Task: estimate the r2SCAN meta-GGA result for Pb<sub>2</sub>CuZnO<sub>4</sub> in P4/mmm, tetragonal (lattice fixed to that of Pb<sub>2</sub>CuCdO<sub>4</sub>).
Answer: calculated energy band gap 0.00 eV

Task: estimate the DFT-LDA result for GaAlNSb in Pmc21.
Answer: calculated energy band gap 0.00 eV

Q: What does revPBE give for AuAgGa2 in Fm-3m?
A: The calculated energy band gap is 0.00 eV.

Q: What does HSE06 hybrid DFT give for CrTaO<sub>4</sub> in I4<sub>1</sub>md, tetragonal (biaxially strained by +2.4% in the (110) plane)?
A: The calculated energy band gap is 3.69 eV.
Measurements on unstrained CrTaO4 (alloy, P42/mnm) find a band gap of 2.82 eV (UV-vis diffuse reflectance).

Q: What does HSE06 hybrid DFT give for ScZnAlO<sub>4</sub> in R3m, rhombohedral (biaxially strained by +1% in the (0001) plane)?
A: The calculated energy band gap is 5.09 eV.

Task: estimate the PBE+D3(BJ) result for WSe<sub>3</sub> in P-42<sub>1</sub>m, tetragonal (remark: doubtful: the gap is so narrow that the bands may be crossed or inverted).
Answer: calculated energy band gap 0.10 eV

Task: estimate the SCAN result for PbRu<sub>2</sub>SnO<sub>6</sub> in P4/mmm, tetragonal.
Answer: calculated energy band gap 0.00 eV

Task: estimate the HSE06 hybrid DFT result for Pb<sub>2</sub>SSe in R-3m, rhombohedral (lattice fixed to that of Sn<sub>2</sub>SSe) (remark: doubtful: the step to a band edge, which was taken from another method's bands, may not hold here).
Answer: calculated energy band gap 0.19 eV
When unstrained PbS0.5Se0.5 (alloy, Fm-3m) is measured, the band gap is 0.33 eV (300 K).

Task: estimate the HSE06 hybrid DFT result for brookite TiO<sub>2</sub> in Pbca, orthorhombic.
Answer: calculated energy band gap 3.83 eV
In experiments on it, the band gap is 3.2 eV (brookite).

Task: estimate the DFT (PBE) result for K2Te in Fm-3m.
Answer: calculated energy band gap 2.13 eV

Q: What does LAK give for GeSe<sub>2</sub> in P4<sub>2</sub>/mnm, tetragonal?
A: The calculated energy band gap is 0.00 eV.
Measurements on GeSe2 (P21/c) find a band gap of 2.74 eV (at an unstated temperature).

Task: estimate the DFT (PBE) result for SrCaO2 in P4/mmm.
Answer: calculated energy band gap 3.37 eV

Task: estimate the DFT-LDA result for Sr<sub>2</sub>CuCl<sub>4</sub>I<sub>2</sub> in I4/mmm, tetragonal (at 4.5 gigapascals).
Answer: calculated energy band gap 0.00 eV

Task: estimate the DFT (PBEsol) result for NiCu7In4 in P-3m1 (at 4 GPa).
Answer: calculated energy band gap 0.00 eV

Task: estimate the GW (G₀W₀@PBE) result for K<sub>2</sub>ClBr in R-3m, rhombohedral (biaxially strained by +0.5% in the (0001) plane).
Answer: calculated energy band gap 7.29 eV

Q: What does PBE0@PBE give for InAlO<sub>3</sub> in Cm, monoclinic (-3% equibiaxial strain in (001), other strain components zero)?
A: The calculated energy band gap is 4.34 eV.

Q: What does r2SCAN meta-GGA give for GdRh<sub>3</sub>B in Pm-3m, cubic (ε = -3.6% along [001], all other strain components zero)?
A: The calculated energy band gap is 0.00 eV.
As measured, unstrained GdRh3B (Pm-3m) has a band gap of 0 eV (metallic, no gap).

Task: estimate the LDA (VWN) result for Cu2NiSn in Pm.
Answer: calculated energy band gap 0.00 eV

Q: What does DFT (PBEsol) give for MgNi<sub>2</sub>P in Pnma, orthorhombic?
A: The calculated energy band gap is 0.00 eV.

Q: What does HSE06@PBE give for high quartz (SiO<sub>2</sub>) (under uniaxial strain of -1.5% in the [1-100] direction)?
A: The calculated energy band gap is 7.44 eV.
Experiment gives unstrained SiO2 (phase not stated) a band gap of 8.95 eV.

Q: What does GW (G₀W₀@LDA) give for KI in Pm-3m?
A: The calculated energy band gap is 5.22 eV.
When KI (rocksalt, Fm-3m) is measured, the band gap is 6.0 eV.

Q: What does HSE06@PBE give for BiPO5 in Cc?
A: The calculated energy band gap is 3.53 eV.

Task: estimate the optB88-vdW result for SnZr<sub>2</sub>WS<sub>8</sub> in P3m1, trigonal.
Answer: calculated energy band gap 0.00 eV

Task: estimate the HSE06@PBE result for W<sub>3</sub>MoO<sub>12</sub> in I4mm, tetragonal (+1% equibiaxial strain in (001), other strain components zero).
Answer: calculated energy band gap 1.97 eV

Q: What does HSE06 hybrid DFT give for CaCoO2 in P4/mmm?
A: The calculated energy band gap is 0.00 eV.

Q: What does r2SCAN+rVV10 give for B3 TiN?
A: The calculated energy band gap is 0.00 eV.
In the lab, TiN (rock-salt (B1), Fm-3m) shows a band gap of 0 eV (a metal, no gap).

Q: What does HSE06@PBE give for BaSnHf<sub>2</sub>O<sub>6</sub> in P4/mmm, tetragonal?
A: The calculated energy band gap is 4.32 eV.

Task: estimate the rSCAN result for AlGaN<sub>2</sub> in P3m1, trigonal.
Answer: calculated energy band gap 3.32 eV

Q: What does DFT (PBE) give for GaAl<sub>2</sub>Sb<sub>3</sub> in P3m1, trigonal?
A: The calculated energy band gap is 0.60 eV.

Task: estimate the HSE06 hybrid DFT result for AlPS<sub>4</sub> in P-42c, tetragonal (+2.4% equibiaxial strain in (001), other strain components zero).
Answer: calculated energy band gap 3.66 eV

Task: estimate the revTPSS result for ZrTiS<sub>4</sub> in P2<sub>1</sub>/m, monoclinic.
Answer: calculated energy band gap 0.68 eV

Task: estimate the GW (G₀W₀@PBE) result for GeHfO<sub>3</sub> in Amm2, orthorhombic.
Answer: calculated energy band gap 3.55 eV